According to PBEsol, Ge5Se4Te (I4/mmm) has a volume of 22.4 Å³/atom.
At the r2SCAN level, Mg2Co2Ga (No. 71) (remark: doubtful) shows a volume of 15.3 Å³/atom.
According to PBEsol, Ni2AgS4 (No. 10) ((001) plane strained biaxially by -2.4%) has a volume of 16.2 Å³/atom.
At the EAM (force field) level, TaMoFe4 (No. 164) shows a volume of 13.1 Å³/atom.
According to r2SCAN, Ti4MoSi3 (Cmmm) (at 2 GPa) has a volume of 14.6 Å³/atom.
At the SevenNet-l3i5 (machine-learned potential) level, Zr2TiMg3 (No. 123) (remark: doubtful: it relaxed to a cell whose proportions differ from the given one's by over 8%) shows a volume of 20.9 Å³/atom.
According to SCAN+rVV10, UFe3B2 (No. 191) ((0001) plane strained biaxially by +3%) has a volume of 10.7 Å³/atom. Experimentally, unstrained UFe3B2 (P6/mmm) has a volume of 11.04 Å³/atom (diffraction).
According to HSE06, naquite (iron monosilicide) ((110) plane strained biaxially by -3%) has a volume of 10.1 Å³/atom.
At the PBEsol level, Ge4SeTe3 (Pm) (at 4 GPa) shows a volume of 23.4 Å³/atom.
According to rev-vdW-DF2, N3Cl (Cmc21) (at 2 GPa) has a volume of 14.7 Å³/atom.
According to r2SCAN+rVV10, rutile SnO2 (P42/mnm) (-0.8% uniaxial strain along [110]) has a volume of 11.9 Å³/atom. In experiments on unstrained SnO2 (P42/mnm), the volume is 11.91 Å³/atom (diffraction).
At the PET-OMat-S (machine-learned potential) level, PtCo2PdNi4 (Pmmm) (+1% uniaxial strain along [100]) shows a volume of 12.1 Å³/atom.
At the rVV10 level, S7O6F30 (No. 148) shows a volume of 11.6 Å³/atom.
At the r2SCAN level, Ba3In2Se6 (No. 139) shows a volume of 32.4 Å³/atom.
According to r2SCAN, Rb3IrH6 (No. 225) (at 3 GPa) has a volume of 15.0 Å³/atom.
At the PBEsol level, Co2Ni3Pt5Cu6 (P1) (P1 order with 41% unlike pairs) shows a volume of 12.4 Å³/atom.
According to MACE-MPA-0 (machine-learned potential), Co3RuNi4 (No. 123) has a volume of 11.4 Å³/atom.
According to PBEsol, magnesium hexafluorostannate (No. 123) (P4/mmm-type order, 33% pairs of dissimilar atoms) has a volume of 16.5 Å³/atom.
According to MACE-MPA-0 (machine-learned potential), HfTi2SiO8 (No. 59) has a volume of 10.4 Å³/atom.
At the SevenNet-l3i5 (machine-learned potential) level, Sr2Cu2TiSe5 (No. 12) shows a volume of 23.6 Å³/atom.
According to PBEsol, ZrScTi2Ni8Ga4 (No. 139) has a volume of 12.9 Å³/atom.
At the HSE06 level, Ir3RhCo6 (No. 156) (remark: doubtful: the cell isn't fully relaxed) shows a volume of 13.0 Å³/atom.
At the MACE-MPA-0 (machine-learned potential) level, tungsten phosphide (No. 194) shows a volume of 14.5 Å³/atom. Measurements on WP (Pnma) find a volume of 14.39 Å³/atom (diffraction).
According to r2SCAN, CePt2Zn3 (No. 191) (remark: doubtful) has a volume of 17.7 Å³/atom.